Computed values

CdVO3 (space group Pnma); DFT (PBEsol); calculated E_LUMO − E_HOMO 0.187 eV
monoclinic As₂Se₃ (space group C2/m), isolated sheet, 1-layer; r2SCAN+D3(BJ); calculated energy gap 0.86 eV [measured: bulk As2Se3 (P21/c): band gap 1.99 eV (single crystal, 10 K, electroabsorption)]
tetragonal AgZnPO₄ (space group I4̄); r2SCAN meta-GGA; formation energy per atom -1.79 eV per atom
trigonal CsNaPH (space group P3m1), Ge-on-P substitution (Ge_P), doped with 25% germanium; HSE03; calculated largest eigenvalue gap in the neighborhood of the Fermi level 0.317 eV; M_tot per cell 1 μ_B; largest on-site spin moment 0.284 μ_B
U2N2Te (space group P-3m1); DFT (PBEsol); D(E) averaged from about 0.4 eV below to about 0.4 eV above EF 1.816 states/eV per atom; near-EF spin polarization 69.69 %; largest on-site spin moment 1.399 μ_B
trigonal ZrNbAlC (space group P3̄m1), (101̄0) slab, thickness t = 8.3 Å; HSE06 hybrid DFT; vacuum work function 3.90 eV
rhombohedral Pd₄Ag (space group R3̄m), neutral Ag vacancy (V_Ag), palladium-rich, 35 atoms/cell; MS0 (remark: doubtful: it includes the strain energy of another functional's geometry); ΔEf 1.25 eV
hexagonal Zr₆SiSb₂ (space group P6̄2m); DFT (PBEsol); elastic stiffness coefficient c33 192.4 GPa; elastic stiffness coefficient c44 73.65 GPa; Voigt-Reuss-Hill Poisson ratio ν_VRH 0.280; polycrystalline longitudinal sound velocity 5.454 km/s; S-wave velocity of the polycrystalline material 3.016 km/s; Debye characteristic temperature from elastic data 362.2 K
rhombohedral CrAlF₆ (space group R3̄); r2SCAN meta-GGA; largest on-site spin moment 2.554 μ_B
monoclinic La₂YScO₆ (space group P2₁/c); DFT (PBEsol); volume per atom 14.0 Å³ per atom
AuIn, thin (001)-oriented layer, ca. 13 Å thick, outermost indium exchanged for silver; DFT (PBEsol); mean nearest-neighbour distance 2.762 Å; out-of-plane distance between the outermost atoms 10.41 Å; nearest-neighbour distance from a substitution site to the rest of the slab 2.786 Å
CaCu2Zn2 (space group I4/mmm), neutral Zn vacancy, 25-atom cell, from the pure elements; HSE06 hybrid DFT (remark: doubtful: it includes the strain energy of another functional's geometry); ΔEf 0.26 eV
MgLa2 (space group Cmcm); r2SCAN meta-GGA; D(E) averaged from about 0.2 eV below to about 0.2 eV above EF 1.164 states/eV per atom
MoFe3Ir12 (space group P4/mmm); DFT (PBEsol) (remark: not the ground state); cell length a 3.799 Å; lattice parameter c 15.17 Å
orthorhombic Ti₂MoWGe₄Si₄ (space group C222); BLYP; D(E) averaged from about 0.4 eV below to about 0.4 eV above EF 0.381 states/eV per atom
orthorhombic ordered PbS₀.₈Te₀.₂ (space group Immm), (100) slab, thickness t = 8.5 Å; DFT (PBEsol); surface energy σ 0.34 J/m2
hexagonal Cu₅Al (space group P6̄2m), (101̄0) slab, thickness t = 11.5 Å; r2SCAN meta-GGA; vacuum work function 4.44 eV
orthorhombic Hf₅Zn (space group Cmmm), (010) slab, thickness t = 19.4 Å; r2SCAN+SOC; D(E) averaged from about 0.2 eV below to about 0.2 eV above EF 1.121 states/eV per atom
trigonal WMoPtAl₉ (space group P312), Zn-on-Al substitution (Zn_Al) (site 4 of 4), substituted fraction x = 1/27; r2SCAN meta-GGA; substitutional energy 0.19 eV
monoclinic ScBi₂SbSe₆ (space group Cm); rVV10; formation energy per atom -0.66 eV per atom
monoclinic Mn₂As₂O₇ (space group C2/m); DFT (PBEsol) (remark: not the ground state); volume per atom 12.5 Å³ per atom [measured: volume 12.57 Å³/atom (295 K, diffraction)]
Ga4Se3S (space group Pmn21); r2SCANh; calculated largest eigenvalue gap in the neighborhood of the Fermi level 2.051 eV; calculated E_LUMO − E_HOMO 2.051 eV
Ta7Mo (space group C2/m), Nb substituting for Ta (next to 8 Ta), 1 in 28; r2SCAN meta-GGA; substitutional energy 0.02 eV
TaCo₂Ni, thin (0001)-oriented layer, roughly 12 angstroms thick, using the ordered phase's crystallographic axes; DFT (PBEsol); vacuum work function 5.07 eV
La2NiAgZn (space group P21/m), (001) surface, 6.9 Å film; DFT (PBEsol); vacuum work function 3.07 eV
orthorhombic Sr₄SiGeO₈ (space group Cmmm); AM05; volume per atom 12.5 Å³ per atom
monoclinic K₂PtTe₂ (space group C2/m), neutral Pt vacancy (V_Pt), calculated in a cell of 35 atoms; HSE06 hybrid DFT; calculated largest eigenvalue gap in the neighborhood of the Fermi level 1.031 eV; calculated E_LUMO − E_HOMO 0.362 eV
Ag2SiO3 (space group Pmmn); r2SCAN meta-GGA; bulk elastic modulus 113 GPa
rhombohedral Sc₄PdNi₃ (space group R3̄m), (101̄0) slab, thickness t = 3.9 Å; HSE06 hybrid DFT (remark: doubtful: it includes the strain energy of another functional's geometry); surface energy σ 1.49 J/m2
cubic ScAuZnAl (space group F4̄3m), (110) slab, thickness t = 4.5 Å; r2SCAN meta-GGA; mean nearest-neighbour distance 2.699 Å; geometric slab thickness excluding atomic radii 3.075 Å; shortest interatomic distance d_min 2.691 Å
orthorhombic Si₄C₃Ge (space group Pmn2₁), (100) slab, thickness t = 8.0 Å; HSE06 hybrid DFT; calculated energy gap 0.84 eV
orthorhombic RuN₂ (space group Pnnm), (001) slab, thickness t = 5.3 Å; r2SCAN meta-GGA; vacuum work function 3.69 eV